At the vdW-DF-cx level, Zn$_2$Sn$_2$As$_3$P in #5 shows an enthalpy of formation of -0.12 eV/atom.
According to WC, NbPt in Pm-3m (remark: without LO-TO splitting) has a maximum zone-center phonon frequency (no LO-TO splitting) of 29 cm-1.
At the HSE06+D3 level, fcc Rn (relaxed from fcc) shows a bulk modulus B$_0$ of 2 GPa.
At the SOGGA11 level, Ni3Ga in I4/mmm (+1.5% uniaxial strain along [110]) shows a calculated band-gap energy of 0.00 eV. As measured, unstrained Ni3Ga (Cu3Au type, Pm-3m) has a band gap of 0 eV (a metal, no gap).
At the PBEsol+U level, TiRuO$_3$ in #161 shows an electron effective mass of 1.67 m_e.
At the HSE level, PbV2O6 in Pmma (on the lattice of PbNb2O6) shows a calculated band-gap energy of 0.96 eV. Experimentally, unstrained PbV2O6 (Pnma) has a band gap of 2.6 eV.
At the r2SCAN+SOC level, Ti6In2N in P-3m1 shows a mean atomic volume of 16.2 Å³/atom.
According to r²SCAN, NbPt$_3$ in #59 ((100) plane strained biaxially by +1%, remaining dimensions unchanged) has an average nearest-neighbor distance ⟨d$_{NN}$⟩ of 2.795 Å, a shortest Pt–neighbor distance in the first coordination shell of 2.779 Å and a d$_{max}$ from Pt to its first coordination shell of 2.878 Å.
At the r2SCAN+rVV10 level, NbMoCo in #8 (under 7.5 GPa pressure) shows a density of states within about 0.4 eV of the Fermi energy of 0.938 states/eV per atom.
According to TASK, V$_5$W$_3$Pd$_4$ in #107 (I4mm ordering, 50% unlike pairs) has a density of states within about 0.4 eV of the Fermi energy of 0.704 states/eV per atom.
At the r2SCAN+rVV10 level, C6N6O3 in P21 shows an electron effective mass of 2.48 m_e.
According to MEAM (force field), Fe3CoMn2 in C2/m has a mean atomic volume of 11.8 Å³/atom.